Formula; Symmetry; Method; Result; observed
Sr₂MnGaO₅; No. 123; r²SCANh; "r²SCANh bandgap E_g 2.54 eV; r²SCANh direct–fundamental gap difference 0.09 eV"; -
OsInGa2; P21/c; r²SCANh; r²SCANh bandgap E_g 1.16 eV; -
Pb5CuF12; C2/m; r²SCANh; "r²SCANh bandgap E_g 3.71 eV; r²SCANh direct–fundamental gap difference 0.06 eV"; -
CoF₃; No. 15; r²SCANh; r²SCANh bandgap E_g 2.90 eV; -
rock-salt MnO; Fm-3m; r²SCANh; "r²SCANh bandgap E_g 2.67 eV; r²SCANh direct–fundamental gap difference 0.62 eV"; band gap = 3.6 eV
MnB₂O₄; No. 4; r²SCANh; "r²SCANh bandgap E_g 4.66 eV; r²SCANh direct–fundamental gap difference 0.00 eV"; -
Cr₃MoS₆; No. 148; r²SCANh; "r²SCANh bandgap E_g 1.15 eV; r²SCANh direct–fundamental gap difference 0.17 eV"; -
FeNF3; I41md; r²SCANh; r²SCANh bandgap E_g 3.95 eV; -
Cu2OCl2; Fddd; r²SCANh; "r²SCANh bandgap E_g 2.49 eV; r²SCANh direct–fundamental gap difference 0.00 eV"; -
scheelite-type YCrO₄; -; r²SCANh; "r²SCANh bandgap E_g 1.45 eV; r²SCANh direct–fundamental gap difference 0.37 eV"; -
LiNbO3-type MnTiO₃; -; r²SCANh; "r²SCANh bandgap E_g 2.67 eV; r²SCANh direct–fundamental gap difference 0.02 eV"; -
goethite (FeO(OH)); No. 62; r²SCANh; r²SCANh bandgap E_g 2.74 eV; -
FeV2SbO8; Immm; r²SCANh; "r²SCANh bandgap E_g 1.98 eV; r²SCANh direct–fundamental gap difference 0.00 eV"; -
Mg₅Mn₂O₇; No. 139; r²SCANh; "r²SCANh bandgap E_g 3.38 eV; r²SCANh direct–fundamental gap difference 0.45 eV"; -
MnAlF₅; No. 63; r²SCANh; "r²SCANh bandgap E_g 5.44 eV; r²SCANh direct–fundamental gap difference 0.00 eV"; -
ZnFeMoO4; Imma; r²SCANh; "r²SCANh bandgap E_g 1.27 eV; r²SCANh direct–fundamental gap difference 0.06 eV"; -
Mg₂FeO₄; No. 12; r²SCANh; "r²SCANh bandgap E_g 2.09 eV; r²SCANh direct–fundamental gap difference 0.12 eV"; -
Na₂NiIO₆; No. 1; r²SCANh; "r²SCANh bandgap E_g 1.63 eV; r²SCANh direct–fundamental gap difference 0.14 eV"; -
NaMnTiBr₆; No. 149; r²SCANh; "r²SCANh bandgap E_g 1.91 eV; r²SCANh direct–fundamental gap difference 0.00 eV"; -
AlCrSbO₆; No. 102; r²SCANh; "r²SCANh bandgap E_g 1.60 eV; r²SCANh direct–fundamental gap difference 0.17 eV"; -
Li₂CrI₄; No. 12; r²SCANh; "r²SCANh bandgap E_g 1.76 eV; r²SCANh direct–fundamental gap difference 0.14 eV"; -
Ca₂Fe₃O₇; No. 2; r²SCANh; "r²SCANh bandgap E_g 1.49 eV; r²SCANh direct–fundamental gap difference 0.15 eV"; -
kutnahorite (CaMn(CO₃)₂); -; r²SCANh; "r²SCANh bandgap E_g 5.05 eV; r²SCANh direct–fundamental gap difference 0.02 eV"; -
La₂MgCoO₆; No. 148; r²SCANh; "r²SCANh bandgap E_g 2.32 eV; r²SCANh direct–fundamental gap difference 0.05 eV"; -